Computed values

SevenNet-l3i5 (machine-learned potential) run on Pd₇Sr in Fm3̄m finished: heat of formation = -0.17 eV/atom
HSE06 run on CdCaOSe in P6₃mc finished: lowest zone-centre optic mode frequency (negative when imaginary) = 45.77 cm-1
r²SCAN run on dicobalt nitride in Pnnm, +0.8% biaxial strain in the (001) plane finished: DOS within ~0.2 eV of EF = 0.797 states/eV per atom, elastic strain energy = 1.451 meV/atom, mean biaxial stress (tension positive) = 3.276 GPa
r²SCAN run on Zn₂SnCdTe₄ in I4̄, +1.5% uniaxial strain along [001] (remark: without LO-TO splitting) finished: highest-frequency Γ mode without LO–TO splitting = 170 cm-1
HSE06 run on AgIrHfSc in F4̄3m finished: elastic stiffness c44 = 58.98 GPa, Poisson's ratio (Voigt–Reuss–Hill average) = 0.364, polycrystalline P-wave velocity = 4.239 km/s, polycrystalline transverse sound velocity = 1.962 km/s, θD^el = 249.9 K
r²SCAN run on Ta4AlW5 in P4/mmm finished: lowest zone-centre optic mode frequency (negative when imaginary) = 45.60 cm-1
HSE06 run on ZnVZr₂ in P4/mmm (remark: doubtful: it includes the strain energy of another functional's geometry) finished: heat of formation = -0.02 eV/atom
SevenNet-0 (machine-learned potential) run on Cu2ZnHfS4 in I-42m finished: elastic stiffness c44 = 23.76 GPa, Poisson's ratio (Voigt–Reuss–Hill average) = 0.379, polycrystalline P-wave velocity = 4.257 km/s, polycrystalline transverse sound velocity = 1.881 km/s, θD^el = 232.0 K
PET-OMat-S+D3(BJ) (machine-learned potential) run on Sb6S3Se2Te4 in Cm finished: Voigt–Reuss–Hill shear modulus = 17.78 GPa, Young's modulus (Voigt–Reuss–Hill average) = 45.37 GPa, Poisson's ratio (Voigt–Reuss–Hill average) = 0.276
PBEsol run on AlCu₂V in Fm3̄m finished: elastic stiffness c12 = 144.8 GPa, elastic stiffness c44 = 110.3 GPa, maximum local spin moment = 1.202 μ_B, Poisson's ratio (Voigt–Reuss–Hill average) = 0.351
r²SCAN run on VCsS₂ in C2/c (remark: doubtful: the run may have ended in a false, metastable or unconverged electronic or spin state; without LO-TO splitting) finished: highest-frequency Γ mode without LO–TO splitting = 468 cm-1
LDA run on magnesium peroxide in Pa3̄, -3% biaxial strain in the (001) plane, other dimensions held finished: elastic strain energy = 21.01 meV/atom, mean biaxial stress (tension positive) = -12.90 GPa
AM05 run on Hf3Cu2 in I4/mmm, at 4 GPa finished: DOS within ~0.2 eV of EF = 0.741 states/eV per atom
GFN1-xTB (tight binding) run on CdPb₃Te₄ in Pmmm, +1% biaxial strain in the (001) plane finished: lowest zone-centre optic mode frequency (negative when imaginary) = 15.72 cm-1
r²SCAN run on HfPd in P4/nmm finished: V/N = 18.2 Å^3/atom
LDA run on AuTi₂ in I4/mmm finished: calculated bandgap = 0.00 eV
PET-OMAD-S (machine-learned potential) run on Zn₂Hg₂MgSe₅ in I4̄m2 finished: lowest zone-centre optic mode frequency (negative when imaginary) = 20.94 cm-1, average κL at 300 K = 1.228 W m-1 K-1, κL perpendicular to c at 300 K = 1.509 W m-1 K-1, directionally averaged lattice thermal conductivity at 300 K without isotope scattering = 1.244 W m-1 K-1
HSE06 run on Mg6AgGa in I4/mmm finished: DOS within ~0.2 eV of EF = 0.305 states/eV per atom
r²SCAN run on AgSrO₂ in C2/m, -1.2% uniaxial strain along [001] finished: lowest zone-centre optic mode frequency (negative when imaginary) = 58.62 cm-1
MS-PBEl run on indium phosphate in F4̄3m finished: V/N = 22.8 Å^3/atom; vs lab value: InPO4 (Cmcm): volume 11.75 Å³/atom (diffraction)
GAM run on copper aluminum disulfide in P6₃/mmc finished: low-frequency dielectric constant = 11.0; vs lab value: CuAlS2 (I-42d): static permittivity 7.78 (average over crystal directions)
PBEsol run on Ga₂InLuN₄ in I4̄ finished: low-frequency dielectric constant = 11.7
optB88-vdW+SOC run on VFeCoAl in F-43m finished: DOS within ~0.2 eV of EF = 0.813 states/eV per atom, maximum local spin moment = 0.578 μ_B, maximum absolute site-resolved orbital moment m_orb = 0.008 μ_B
M06-SX run on LiYAuAl in F-43m finished: calculated smallest valence-to-conduction band gap at the same k-point = 1.424 eV
r²SCAN run on Pt₂Rh₃Ca₂B₄ in Fmmm finished: electron-phonon interaction constant lambda = 0.386, mean free path le of conduction electrons at 300 K = 6.067 nm
r²SCAN run on Al₃GaSbAs₃ in R3m finished: V/N = 24.3 Å^3/atom
PBEsol0 run on ZrSiC₂ in R3m finished: calculated bandgap = 2.03 eV
r²SCAN run on BiLuO₃ in R3̄ finished: V/N = 14.9 Å^3/atom
GW (G0W0 from PBE) run on Al₂Ni in Fm3̄m finished: DOS within ~0.2 eV of EF = 0.498 states/eV per atom, Fermi-surface average of vF = 7.592 10⁵ m/s
PBEsol run on VRh in P2/m, +2% biaxial strain in the (001) plane finished: lowest zone-centre optic mode frequency (negative when imaginary) = 116.4 cm-1
PET-OMAD-S (machine-learned potential) run on ScBiSe3 in P21/m finished: Voigt–Reuss–Hill shear modulus = 15.74 GPa, Young's modulus (Voigt–Reuss–Hill average) = 40.64 GPa, Poisson's ratio (Voigt–Reuss–Hill average) = 0.291, polycrystalline P-wave velocity = 2.958 km/s, polycrystalline transverse sound velocity = 1.607 km/s, θD^el = 178.5 K
PBEsol run on IrLiK₂Br₆ in P3̄m1 finished: low-frequency dielectric constant = 10.4